First-principles data

KRbSe₅ (#8) was studied in PBEsol (remark: without LO-TO splitting), where its highest Γ-point phonon frequency equals 242 cm⁻¹.
Within r²SCAN, Ca₃Ba₂Ge (#166) (remark: without LO-TO splitting) is found to have a highest Γ-point phonon frequency of 216 cm⁻¹.
Cu₂AgPd₃ (#164) was studied in MACE-MPA-0 (machine-learned potential) (remark: without LO-TO splitting), where its highest Γ-point phonon frequency equals 219 cm⁻¹.
Mn₄TiHf (#216) was studied in PET-OMat-S (machine-learned potential) (remark: without LO-TO splitting), where its highest Γ-point phonon frequency equals 341 cm⁻¹.
Within SevenNet-l3i5 (machine-learned potential), zinc-blende CdSe (F-43m) (-1.5% uniaxial strain along [110]) (remark: without LO-TO splitting) is found to have a highest Γ-point phonon frequency of 164 cm⁻¹. When unstrained CdSe (zincblende, F-43m) is measured, the zone-centre TO phonon is 169 cm⁻¹ (300 K).
Within GFN1-xTB (tight binding), SnPb₄Te₅ (#166) ((0001) in-plane biaxial strain of -1%) (remark: without LO-TO splitting) is found to have a highest Γ-point phonon frequency of 195 cm⁻¹.
Within PET-MAD-S 1.6 (machine-learned potential), CsRbGeCl4 (I4mm) (-1% uniaxial strain along [110]) (remark: without LO-TO splitting) is found to have a highest Γ-point phonon frequency of 200 cm⁻¹.
Within r²SCAN, Li3MoO3F3 (R3) (at 6 GPa) (remark: without LO-TO splitting) is found to have a highest Γ-point phonon frequency of 958 cm⁻¹.
TaNi (#129) was studied in PBEsol (remark: without LO-TO splitting), where its highest Γ-point phonon frequency equals 226 cm⁻¹.
Within PBEsol, CdRbP (#194) (remark: without LO-TO splitting) is found to have a highest Γ-point phonon frequency of 273 cm⁻¹.
L1₂-ordered AgPt₃ was studied in LDA (remark: without LO-TO splitting), where its highest Γ-point phonon frequency equals 215 cm⁻¹.
coloradoite (HgTe) ((001) biaxial strain, ε_∥ = -4.5%, ε_⊥ = 0) was studied in PBEsol (remark: without LO-TO splitting), where its highest Γ-point phonon frequency equals 139 cm⁻¹. As measured, HgTe (zinc blende, F-43m) has a highest zone-centre phonon of 116 cm⁻¹ (film, 1.5 K, resonant Raman scattering).